Computed values

At the PBE+D3(BJ) level, an I atom occupying a Te lattice site (next to 3 W) in ordered W₀.₅Mo₀.₅SeTe (P3m1) (site fraction 1/8) shows a unit-cell parameter a of 3.381 Å, a c-axis lattice parameter of 13.26 Å, an average bond length at the dopant site (3 nearest neighbors) of 2.760 Å and an atomic volume change ΔΩ/Ω_0 of -0.295 %. At the LDA level, Au₂AgSn (P-6m2) shows a unit-cell parameter a of 4.151 Å, a c-axis lattice parameter of 5.467 Å, a crystal density of 12.63 g/cm³, a mean nearest-neighbor separation of 2.727 Å and a smallest interatomic separation of 2.696 Å. According to r²SCAN, an As atom occupying a Ge lattice site (site 3 of 6) in Ge₆Si (C2/m) (site fraction 1/36) has a unit-cell parameter a of 6.928 Å, a b lattice parameter of 4.002 Å, a c-axis lattice parameter of 22.90 Å, an average bond length at the dopant site (4 nearest neighbors) of 2.505 Å and an atomic volume change ΔΩ/Ω_0 of 0.831 %. According to r²SCAN, ordered AlAs₀.₅Sb₀.₅ (R3m) has a unit-cell parameter a of 4.192 Å and a c-axis lattice parameter of 20.60 Å. According to PBEsol, a Cu atom occupying a Zn lattice site in ZnO (site fraction 1/18) has a unit-cell parameter a of 3.231 Å, a c-axis lattice parameter of 5.238 Å, an average bond length at the dopant site (4 nearest neighbors) of 1.981 Å and an atomic volume change ΔΩ/Ω_0 of -0.185 %. According to PBEsol, YCo₂Ge₂ (I4/mmm) has a unit-cell parameter a of 3.899 Å, a c-axis lattice parameter of 10.02 Å, a crystal density of 7.676 g/cm³, a mean nearest-neighbor separation of 2.450 Å and a smallest interatomic separation of 2.303 Å. Measurements on YCo2Ge2 (I4/mmm) find a = 3.97, c = 10.06 Å (ThCr2Si2-type tetragonal, 300 K, powder x-ray diffraction). At the PBEsol level, Co₃Pd (P-6m2) shows a unit-cell parameter a of 2.563 Å and a c-axis lattice parameter of 8.145 Å. According to PBE+D3(BJ), HfPtSe4 (C2/m) has a unit-cell parameter a of 13.66 Å, a b lattice parameter of 3.717 Å, a c-axis lattice parameter of 12.38 Å, a crystal density of 8.254 g/cm³, a mean nearest-neighbor separation of 2.575 Å and a cell angle beta (conventional cell) of 118.1 degrees. According to r2SCAN+D3(BJ), a Hf atom occupying a Ta lattice site (8-fold site) in Ta₂Se (P4/nmm) (site fraction 1/16) has a unit-cell parameter a of 3.377 Å, a c-axis lattice parameter of 9.908 Å, an average bond length at the dopant site (8 nearest neighbors) of 2.818 Å and an atomic volume change ΔΩ/Ω_0 of 0.573 %. At the PBE level, Mn3O4 (I41/amd) (remark: not the ground state) shows a unit-cell parameter a of 5.814 Å and a c-axis lattice parameter of 9.639 Å. In experiments on Mn3O4 (I41/amd), a = 5.762, c = 9.47 Å (hausmannite). According to PBE, ordered W₀.₅Mo₀.₅Si₂ (P4/mmm) has a unit-cell parameter a of 3.224 Å and a c-axis lattice parameter of 7.869 Å. At the PBEsol level, a Se atom occupying a Br lattice site (site 2 of 2) in CsBrF₄ (C2/m) (site fraction 1/4) shows a unit-cell parameter a of 8.854 Å, a b lattice parameter of 12.26 Å, a c-axis lattice parameter of 5.569 Å, an average bond length at the dopant site (4 nearest neighbors) of 1.908 Å and an atomic volume change ΔΩ/Ω_0 of -0.294 %. According to PBE, TaNbO₅ (Pmm2) has a unit-cell parameter a of 3.856 Å, a b lattice parameter of 13.06 Å and a c-axis lattice parameter of 3.951 Å. At the PBE level, C substituting for N in Ti12AlIn3N4 (Im-3m) (12.5% C) shows a unit-cell parameter a of 8.377 Å, an average bond length at the dopant site (6 nearest neighbors) of 2.108 Å and an atomic volume change ΔΩ/Ω_0 of 0.388 %. According to PBEsol, TiP (P6₃/mmc) has a unit-cell parameter a of 3.457 Å, a c-axis lattice parameter of 11.62 Å, a crystal density of 4.354 g/cm³, a mean nearest-neighbor separation of 2.440 Å and a smallest interatomic separation of 2.410 Å. Experimentally, it has a = 3.487 Å (room-temperature form, similar to NiAs) and a density of 4.08 g/cm³ (crystal or theoretical maximum density). According to r²SCAN, a N atom occupying an O lattice site (site 2 of 2) in layered Li₂MnO₃ (site fraction 1/18) has a unit-cell parameter a of 4.909 Å, a b lattice parameter of 8.514 Å, a c-axis lattice parameter of 5.003 Å, an average bond length at the dopant site (6 nearest neighbors) of 2.069 Å and an atomic volume change ΔΩ/Ω_0 of 0.516 %.